compound, space group, system, observed, functional, volume [Å³ per atom]
Eu2ZnGe2O7, "P-421m, #113", -, -, PBE+U, 15.4
Ru2CuAl5, "Pmm2, #25", -, -, GGA-PBE, 14.1
AlTaO4, "C2/m, #12", uniaxial strain ε = -0.75% along [010], unstrained AlTaO4 (C2/m): volume = 11.73 Å³/atom (diffraction), GGA-PBEsol, 11.8
In3Al3P4As2, Cm, -0.8% biaxial strain in the (010) plane, -, PET-OMat-S+D3(BJ) (machine-learned potential), 23.4